a (11-20)-oriented Be3ZnS2Te2 surface [R3m] (7.7 Å film) was studied in vdW-DF-cx, where its electron affinity equals 3.41 eV. Al on the Si site (site 1 of 5) in SnSi5C6 [P3m1] (1 in 15) was studied in PBE, where its calculated widest gap near the Fermi level equals 1.176 eV and its calculated gap between filled and empty levels equals 0.000 eV. Within LDA, the (11-20) surface of Ag2In [R3m] (9.1 Å film) is found to have a surface energy of 0.82 J/m2. Within PBE+D4, Sb on the Te site in cinnabar HgTe (under +2.25% of biaxial strain in the (0001) plane, 16.7% Sb) is found to have a calculated gap between filled and empty levels of 0.000 eV. Within PBE, Sn substituting for In (site 2 of 2) in ScInN2 [P-3m1] (1 in 9) is found to have a lattice constant a of 3.264 Å, a lattice constant c of 15.95 Å, a mean distance from the doped site to its 6 nearest neighbours of 2.254 Å and a change in volume per atom of -0.078 %. Within PBEsol, a neutral Pt self-interstitial in PtNiSi2 [Pmc2_1] (32-atom cell) is found to have a density of states within about 0.4 eV of the Fermi level of 0.262 states/eV per atom. Within PBE+D3(BJ), In2SeS [P3m1] is found to have a lattice constant a of 3.960 Å, a lattice constant c of 16.35 Å, a density of 5.098 g/cm³, a mean distance to the nearest neighbour of 2.598 Å and a mean distance from Se to its 3 nearest neighbours of 2.640 Å. Within r2SCAN, a neutral Sc monovacancy in LiCoSc2 [Fm-3m] (32-atom cell) is found to have a mean outward shift of the defect site's first shell of neighbours of -0.431 Å and a largest shift of a host atom of 0.977 Å. Within PBE, a (110)-oriented CoCuAl surface [F-43m] (5.9 Å film) (remark: doubtful) is found to have a density of states within about 0.2 eV of the Fermi level of 0.833 states/eV per atom, a spin polarisation near the Fermi level of -33.86 % and a largest spin moment on one atom of 1.451 μB. Within SevenNet-l3i5 (machine-learned potential), Pt2Ni2GeSi [P3m1] is found to have a volume of 14.3 Å³/atom. Within PET-MAD-S 1.6 (machine-learned potential), HfTiZr2O8 [P1] is found to have an energy of mixing from HfZrO4 and TiZrO4 in the Pc structure of 13.25 meV/atom. Within PBE, the (010) surface of RuTiO4 [Cmmm] (13.3 Å film) is found to have a net magnetic moment of 0.22 μB/atom. A neutral Ta monovacancy in HfTaNbC3 [P3m1] (24-atom cell) was studied in rev-vdW-DF2, where its density of states within about 0.4 eV of the Fermi level equals 0.286 states/eV per atom. As measured, TiFe2 (P63/mmc) has a volume of 13.00 Å³/atom (diffraction). Within EAM (force field), C14 Laves phase TiFe2 is found to have a volume of 13.3 Å³/atom. Within PBEsol, Ga on the Ge site (6-fold site) in MgGeO3 [Cm] (16.7% Ga) is found to have a lattice constant a of 12.65 Å, a lattice constant b of 2.988 Å, a lattice constant c of 5.952 Å, a mean distance from the doped site to its 6 nearest neighbours of 2.037 Å and a change in volume per atom of 1.065 %. Within LAK, C on the N site (next to 6 Hf) in Hf3ZrN4 [Pm-3m] (25% C) (remark: doubtful) is found to have a density of states within about 0.4 eV of the Fermi level of 0.262 states/eV per atom. A neutral N vacancy (site 6 of 6) in Y2Sc3InN6 [Pm] (36-atom cell) was studied in r2SCAN, where its net spin moment of the cell equals 0.994 μB and its largest spin moment on one atom equals 0.069 μB. a (100)-oriented Sr2CN2Cl2 surface [C2/m] (4.8 Å film) was studied in revPBE, where its ionization energy equals 5.10 eV. A neutral Ba vacancy in tetragonal BaFe2As2 [I4/mmm] (25-atom cell, from the pure elements) was studied in LDA (remark: doubtful: it includes the strain energy of another functional's geometry), where its formation energy equals 3.38 eV. S on the Cl site (next to 4 Bi, 4 Cl, 4 F and 1 Na) in NaBiF2Cl2 [P4mm] (1 in 8) was studied in HSE06@PBE, where its calculated widest gap near the Fermi level equals 1.870 eV, its calculated gap between filled and empty levels equals 1.700 eV, its net spin moment of the cell equals 1 μB and its largest spin moment on one atom equals 0.405 μB. a (11-20)-oriented MgCdS2 surface [R3m] (6.1 Å film) was studied in LDA (remark: doubtful: it includes the strain energy of another functional's geometry), where its surface energy equals 0.67 J/m2. CdZn2Te3 [P3m1] was studied in r2SCAN, where its lattice constant a equals 4.420 Å and its lattice constant c equals 10.91 Å. vacancy-ordered double perovskite Rb2SnCl6 [Fm-3m] was studied in PBE, where its shear modulus (Hill average) equals 5.11 GPa, its Young's modulus (Hill average) equals 13.11 GPa, its elastic constant C11 equals 15.25 GPa, its elastic constant C12 equals 7.43 GPa, its elastic constant C44 equals 6.12 GPa and its Poisson's ratio (Hill average) equals 0.282. a (110)-oriented NaPb surface [P4/mmm] (4.8 Å film) was studied in PBEsol, where its surface energy equals 0.33 J/m2.